{"compound": "InGa6Sb7", "space_group": "R3m", "method": "RPBE", "average volume per atom [Å³/atom]": 32.6}
{"compound": "Ge2N2O", "space_group": "Cmc2_1", "experiment": "volume = 13.68 Å³/atom (diffraction)", "method": "DFT (PBEsol)", "average volume per atom [Å³/atom]": 13.9}